First-principles data

Calculations on vanadium(III) chloride (#148) with vdW-DF-cx yield a cell parameter a of 5.917 angstrom and a c-axis lattice parameter of 17.471 angstrom. When it is measured, a = 6.045, c = 17.45 Å (hexagonal, 298 K).
With r²SCAN+D3, we obtain for InAlP2 (#122) a cell parameter a of 5.667 angstrom and a c-axis lattice parameter of 11.277 angstrom.
Calculations on lead bromofluoride (#129) with vdW-DF-cx yield an isotropic modulus of rigidity of 19.6 GPa, a Young's modulus (isotropic average) of 51.7 GPa, an effective isotropic Poisson ratio of 0.322, a C11 of 78.9 GPa, a C12 of 43.0 GPa and a C13 of 39.3 GPa.
Calculations on barium zinc oxysulfide (#63) with r²SCANh yield a calculated VBM–CBM gap of 3.35 eV. As measured, it has a band gap of 3.9 eV (powder, diffuse reflectance).